Simulation summary

Compound; Symmetry; Case; expt.; Functional; Remark; Result
MoSeTe; -; two-dimensional crystal; -; DFT-PBEsol; -; calculated band gap 1.4 eV
Co3Ni2Si10; C2/m; -; -; GFN1-xTB (tight binding); -; volume 14 Å³/atom
BaHf2O6Sr; P4/mmm; -; -; HSE06@PBE; -; calculated band gap 5.4 eV
CsLiOS; P3m1; -; -; PBE+SOC; -; mean electron effective mass 0.61 m_e
zinc indium selenide; Ama2; -; -; PBE+D3(BJ); -; mean electron effective mass 0.10 m_e
cubic BaTiO3; Pm-3m; -; -; DFT-PBE; -; lowest optical phonon at the zone centre (negative if imaginary) -268.2 cm⁻¹
CrHfN3Ti; P3m1; uniaxially strained by -1.2% along [0001]; -; DFT-PBEsol; -; "density of states within about 0.4 eV of the Fermi level 0.334 states/eV per atom; largest spin moment on one atom 1.997 μB; energy relative to the unstrained cell 1.622 meV/atom; uniaxial stress, positive in tension -3.943 GPa"
NbPbS2; P6_3/mmc; -; -; AM05; doubtful; density of states within about 0.2 eV of the Fermi level 0.362 states/eV per atom
gallium monoarsenide; -; (001) biaxial strain, ε = -1%; unstrained GaAs (F-43m): highest zone-centre phonon 269.1 cm⁻¹ (polycrystal, 295 K, micro-Raman); DFT (LDA); without LO-TO splitting; highest zone-center phonon frequency 276 cm-1
Nb2CN; C2/m; -; -; DFT (LDA); -; density of states within about 0.2 eV of the Fermi level 0.351 states/eV per atom
C2HfSi; P6_3mc; -; -; DFT-PBE; -; lowest optical phonon at the zone centre (negative if imaginary) 18.69 cm⁻¹
2H-tungsten(IV) selenide; -; (0001) biaxial strain, ε = +2%; unstrained WSe2 (P63/mmc): volume 20.26 Å³/atom (diffraction); PBE+D3(BJ); -; volume 20 Å³/atom